Simulation summary

| Crystal | Symmetry | System | Functional | Remark | Result | experiment |
|---|---|---|---|---|---|---|
| CdCa2SbBr3 | #123 | - | GGA-PBEsol | - | ΔHf -1.39 eV/atom | - |
| (100)-oriented ordered PbSe0.5Te0.5 surface | #129 | 8.9 Å thick | HSE | - | calculated energy gap 1.35 eV | bulk PbSe0.5Te0.5 (alloy, Fm-3m): band gap = 0.3 eV (300 K, optical gap) |
| La2Sn2O7 | Fd-3m | Na substituting for Sn, 1 in 8 | HSE | - | calculated largest spacing between adjacent energy levels near the Fermi level 3.123 eV; calculated E_LUMO − E_HOMO 0.000 eV; total spin moment per cell 3 Bohr magnetons; maximum local spin moment 0.467 Bohr magnetons | undoped La2Sn2O7 (pyrochlore, Fd-3m): band gap = 4.3 eV |
| ZnNiMg4 | #69 | substitutional Ga impurity at the Zn site, 1/4 substitution | OFR2 | doubtful: it includes the strain energy of another functional's geometry | substitution energy -0.25 eV | - |
| La8Bi4SbTe3 | R-3m | - | r2SCAN+D4+SOC | - | density of states within about 0.4 eV of the Fermi energy 0.430 states/eV per atom | - |
| Ba2Sr2PbGeS8 | Pm | - | M11 | - | median energy of optical transitions 11.81 eV | - |
| (110)-oriented Sc3Te2S2 surface | #12 | 10.7 Å thick | r2SCAN+SOC | - | density of states within about 0.2 eV of the Fermi energy 0.267 states/eV per atom | - |
| (10-10)-oriented Bi2AuMg6 surface | #189 | 6.6 Å thick | r2SCAN+SOC | doubtful | density of states within about 0.2 eV of the Fermi energy 0.226 states/eV per atom | - |
| Pb5CdS6 | C2/m | (100) surface, 10.1 Å film | GGA-PBEsol | - | calculated minimum direct band gap 0.861 eV | - |
| half-Heusler BiNiZr | - | substitutional Cu impurity at the Ni site, 1/8 substitution | r²SCAN | doubtful: the cell may not be fully relaxed | lattice parameter along the a axis 6.260 Å; average distance from the dopant site to its 8 nearest neighbors 2.753 Å; per-atom volume change ΔV/V0 0.981 % | - |
| (001)-oriented CoY3 surface | #62 | 15.4 Å thick | r²SCAN | - | mean nearest-neighbor separation 2.632 Å; film thickness (nucleus to nucleus) 13.87 Å; smallest interatomic separation 2.480 Å | - |
| (010)-oriented Nb2Mg2O7 surface | #12 | 4.4 Å thick | vdW-DF-C09 | doubtful: it includes the strain energy of another functional's geometry | surface energy γ 0.98 J m⁻² | - |
| Ni2ZrHf2Si3 | #12 | substitutional Ga impurity at the Si site (next to 1 Hf, 3 Ni, 1 Si and 4 Zr), 16.7% Ga-doped | r²SCAN | - | density of states within about 0.4 eV of the Fermi energy 0.559 states/eV per atom | - |
| β-InSe | - | substitutional Rh impurity at the Se site, 1/16 substitution | TASK | doubtful: the moment doesn't fit the electron count, so bands are partly filled on this k-mesh | total spin moment per cell 0.558 Bohr magnetons; maximum local spin moment 0.098 Bohr magnetons | - |
| AlCu4Sc | #216 | neutral Sc on the Cu site, 24-atom host supercell, chemical potentials taken from the elemental phases | MS-PBEl | doubtful: it includes the strain energy of another functional's geometry | ΔEf 1.90 eV | - |
| Ga2TeSe2 | #1 | - | GGA-PBEsol | - | conduction-band effective mass 0.13 mₑ | - |
| Sr5Ca2 | C2/m | (010) surface, 8.7 Å film | rev-vdW-DF2 | - | calculated energy gap 0.00 eV | - |
| (001)-oriented Zn6Ni5Mn surface | #71 | 11.3 Å thick | HSE | - | density of states within about 0.2 eV of the Fermi energy 0.280 states/eV per atom; electron spin polarization in an energy window around EF -7.70 %; maximum local spin moment 4.019 Bohr magnetons | - |
| TlHg2CsTe2Se2 | #5 | - | GGA-PBEsol | doubtful: two programs disagree under PBEsol | reflectivity at 589 nm 34.37 %; index of refraction at 589 nm 3.357; extinction coefficient at 589 nm 1.216 | - |
| ordered Mg0.2Cd0.8Se0.2Te0.8 | #8 | - | GGA-PBEsol | - | hole effective mass (harmonic mean over directions) 0.205 mₑ; polycrystalline shear modulus in the Voigt-Reuss-Hill approximation 13.70 GPa; Hill-averaged Young's modulus 37.06 GPa; Poisson's ratio (Voigt–Reuss–Hill average) 0.352; polycrystalline longitudinal elastic wave velocity vl 3.337 km s⁻¹ | - |
| In2AgAuTe4 | #42 | - | MS-PBEl | - | average volume per atom 33.6 Å^3/atom | - |
| Sc4In2AlN7 | Imm2 | neutral In-on-Sc antisite (site 4 of 4), 28-atom cell | RS-DDH+SOC | - | calculated largest spacing between adjacent energy levels near the Fermi level 2.485 eV; calculated E_LUMO − E_HOMO 2.485 eV | - |
| VRuCoGa | P4mm | - | GGA-PBEsol | - | density of states within about 0.2 eV of the Fermi energy 0.864 states/eV per atom; average band velocity magnitude at EF 1.699 10⁵ m/s; electron spin polarization in an energy window around EF 30.35 %; polycrystalline shear modulus in the Voigt-Reuss-Hill approximation 81.50 GPa; Hill-averaged Young's modulus 216.9 GPa; C11 293.3 GPa | - |
| Al2Ga4P3As3 | #6 | substitutional Sn impurity at the Al site (next to 2 As and 2 P), 1/4 substitution | HSE | - | calculated largest spacing between adjacent energy levels near the Fermi level 1.252 eV; calculated E_LUMO − E_HOMO 0.000 eV | - |